Computed values

crystal	experimental value	theory	volume [Å³ per atom]
anti-rutile dititanium nitride	volume 12.37 Å³/atom (diffraction)	PBE	12